Simulation summary

At the PBE level, tetragonal InN5Sc4 (#87) shows an electron effective mass of 0.56 electron masses.

According to LDA, ZrTi5N6 (P-3m1) has a density of states within about 0.4 eV of the Fermi level of 0.389 states/eV per atom.

According to r²SCAN, rhombohedral Al3AsInSb3 (#160) has a volume of 29 Å³ per atom.

At the PBEsol level, neutral C(i) in monoclinic GeNi4Si3 (#6) (supercell size: 32 atoms, reference: pure elements) (remark: doubtful: it includes the strain energy of another functional's geometry) shows a formation energy of 2.7 eV.

According to PBEsol+U, neutral Se(Mn) in rhombohedral Mn2SSe (#166) (28-atom supercell) (remark: doubtful: the moment doesn't fit the electron count, so bands are partly filled on this k-mesh) has a net spin moment of the cell of 1.74 μB and a largest spin moment on one atom of 4.405 μB.

At the HSE06 level, rhombohedral BrClHf2N2 (#160) shows a theoretical widest gap near the Fermi level of 3.024 eV and a theoretical gap between filled and empty levels of 3.024 eV.

At the HSEsol level, a free-standing 2D crystal of AsPSi2 (remark: doubtful) shows an ionization energy of 6.0 eV.

According to PBE, the (100) facet of orthorhombic Ge2NiPd (#31) (3.6-Å-thick slab) has a density of states within about 0.2 eV of the Fermi level of 0.550 states/eV per atom.

At the PBE+D3(BJ) level, a free-standing 2D crystal of 2H-I2Pb (#164) (2L) (remark: without LO-TO splitting) shows a highest zone-center phonon of 124 cm⁻¹.

At the PBEsol level, a neutral Li vacancy (11-fold site) in Li3Bi (P63/mmc) (24-atom cell, Li-rich) shows a formation energy of 1.4 eV.

According to RPBE, wolframite InO4Ta (#13) (remark: doubtful: it includes the strain energy of another functional's geometry) has a formation energy of -2.2 eV per atom.

According to r²SCAN, the (11-20) surface of SnSi5 (P3m1) (6.0 Å film, hydrogen-capped) has an ionization energy of 5.0 eV.

At the PBE level, the (010) surface of CuAl7 (Cmmm) (17.3 Å film) shows a work function of 4.0 eV.

At the PET-OMat-S (machine-learned potential) level, the (010) facet of monoclinic Al2Ni (#11) (4.2-Å-thick slab) shows a surface energy of 1.4 J/m².

According to r²SCAN, neutral Va(Sn) in trigonal C2GeSi2Sn (#156) (supercell size: 24 atoms, reference: pure elements) has a formation energy of 3.8 eV.

At the HSE06 level, a sheet of GeBi2Te4 (R3m) (1 layer) (remark: doubtful) shows an ionization energy of 5.6 eV.

At the PET-OMAD-S+D3(BJ) (machine-learned potential) level, neutral H(i) in rhombohedral AlInS3 (#161) (supercell size: 30 atoms, reference: pure elements) shows a formation energy of 0.7 eV.

According to PBE, the (11-20) facet of rhombohedral CdLi2P2Zn (#160) (4.2-Å-thick slab) has a mean distance to the nearest neighbour of 2.445 Å, a distance between the film's outermost nuclei of 2.458 Å and a shortest distance between two atoms of 2.338 Å.

According to r²SCAN, Sn(Si) in orthorhombic PtSi (#62) (dopant: Sn, 25%) has a lattice constant a of 5.898 Å, a lattice constant b of 3.651 Å, a lattice constant c of 6.075 Å, a mean distance from the doped site to its 8 nearest neighbours of 2.793 Å and a change in volume per atom of 8.437 %.

At the PBE level, Cu(Ni) in rhombohedral Bi2NiPdY2 (#160) (substitution level 1/4) (remark: doubtful: it includes the strain energy of another functional's geometry) shows a substitution energy of 0.7 eV.

At the HSE06@PBE level, the (110) facet of rutile-type O2Si (9.0-Å-thick slab) shows a theoretical smallest direct gap of 5.490 eV. Experiment gives bulk O2Si (P42/mnm) an optical gap of 8.75 eV (single crystal, 290 K, optical absorption threshold).

At the PBE level, the (010) facet of monoclinic Al2AsP (#8) (7.9-Å-thick slab) shows a mean distance to the nearest neighbour of 2.382 Å, a distance between the film's outermost nuclei of 6.553 Å and a shortest distance between two atoms of 2.341 Å.

At the LDA level, neutral Al(Cu) in monoclinic Al3Cu (#12) (48-atom supercell) shows a density of states within about 0.4 eV of the Fermi level of 0.324 states/eV per atom.

According to PBEsol, N substituting for C in V2CSi (R-3m) (14.3% N) has a density of states within about 0.4 eV of the Fermi level of 0.895 states/eV per atom.